Ga₂AuCuTa₈ in #90, superlattice, 2/2 stacking
functional: DFT (r2SCAN)
formation energy: -0.13 eV per atom

TaMo2 in Fd-3m
functional: hybrid DFT (HSE06)
remark: doubtful: it includes the strain energy of another functional's geometry
formation energy: 0.02 eV per atom

rock-salt InSe
functional: hybrid DFT (HSE06)
formation energy: -0.47 eV per atom
experiment: InSe (rhombohedral, R3m): formation enthalpy = -118 kJ/mol (298 K)

ZrTaCo in Fmmm
functional: DFT (PBEsol)
formation energy: -0.24 eV per atom

MoCoRhAl3 in Pmma, 2 + 2 superlattice
functional: SevenNet-l3i5 (machine-learned potential)
formation energy: -0.60 eV per atom

VHfSe₄ in #164
functional: DFT (LDA)
remark: doubtful: it includes the strain energy of another functional's geometry
formation energy: -0.90 eV per atom

Cu2InGaO4 in R-3m, 1 + 1 superlattice
functional: RPA@r2SCAN
formation energy: -1.43 eV per atom

CoIrGe in #129
functional: MS2
remark: doubtful: it includes the strain energy of another functional's geometry
formation energy: -0.12 eV per atom

WC-type RuC
functional: DFT (PBEsol)
formation energy: 0.54 eV per atom

Ga₂In₂P₂AsSb in #5, superlattice, 1/1 stacking
functional: DFT (PBEsol)
formation energy: -0.19 eV per atom

Ca2PtRhSi2 in P-4m2, 1 + 1 superlattice
functional: hybrid DFT (HSE06)
remark: doubtful: it includes the strain energy of another functional's geometry
formation energy: -0.90 eV per atom

full-Heusler TiFe₂Ge in #225
functional: SCAN+rVV10
remark: doubtful: it includes the strain energy of another functional's geometry
formation energy: -0.51 eV per atom

PbAlAg₂La in #107, superlattice, 1/1 stacking
functional: hybrid DFT (HSE06)
remark: doubtful: it includes the strain energy of another functional's geometry
formation energy: -0.39 eV per atom

CsSbS₂ in #160
functional: PET-OMAD-S (machine-learned potential)
formation energy: -0.70 eV per atom

CoB in #62
functional: PET-OMat-S (machine-learned potential)
formation energy: -0.38 eV per atom

LaCuAuGaGe in P-4m2, 2 + 2 superlattice
functional: hybrid DFT (HSE06)
formation energy: -0.64 eV per atom

AuCu₂Pt₂Ba in #66
functional: hybrid DFT (HSE06)
formation energy: -0.40 eV per atom

ZnPd3Cu2 in P-3m1
functional: DFT (PBEsol)
formation energy: -0.32 eV per atom

CaO2 in I4/mmm
functional: DFT (r2SCAN)
remark: doubtful: two programs disagree under PBEsol
formation energy: -2.12 eV per atom
experiment: formation enthalpy = -652.7 kJ/mol (C11, 298.15 K)

Sr2La2LiCuS2Te4 in Amm2, 1 + 1 superlattice
functional: PET-OMat-S (machine-learned potential)
formation energy: -1.51 eV per atom

NbPtSe3Te in P3m1
functional: optB88-vdW
remark: doubtful: it includes the strain energy of another functional's geometry
formation energy: -0.46 eV per atom

DyCuOTe in P4/nmm
functional: DFT (PBEsol)
formation energy: -1.82 eV per atom

Ga₂AlIr₂YLa in #8, superlattice, 1/1 stacking
functional: MACE-MPA-0 (machine-learned potential)
formation energy: -0.76 eV per atom

Au₂PdSe in #63
functional: DFT (r2SCAN)
formation energy: 0.00 eV per atom

Al₃CuRh₂Pt₂ in #47, superlattice, 1/1 stacking
functional: DFT (r2SCAN)
formation energy: -0.92 eV per atom

Ge₂STe in #6
functional: DFT (PBEsol)
remark: doubtful: it includes the strain energy of another functional's geometry
formation energy: -0.11 eV per atom

VCoIrSi3 in R3m, 2 + 2 superlattice
functional: DFT (r2SCAN)
formation energy: -0.51 eV per atom

AuKCl₄ in #15
functional: DFT (r2SCAN)
formation energy: -1.11 eV per atom
experiment: AuKCl4 (P21/c): formation enthalpy = -609 kJ/mol (isoperibol solution calorimetry)

GaAlFe₆ in #47, superlattice, 3/3 stacking
functional: DFT (PBEsol)
formation energy: -0.16 eV per atom

NiCuNb in #28, superlattice, 2/2 stacking
functional: DFT (LDA)
remark: doubtful: it includes the strain energy of another functional's geometry
formation energy: -0.04 eV per atom

BiInO3 in P63/mmc
functional: DFT (r2SCAN)
formation energy: -1.51 eV per atom

L12 Ir₃Ti in #221
functional: BEEF-vdW
remark: doubtful: it includes the strain energy of another functional's geometry
formation energy: -0.70 eV per atom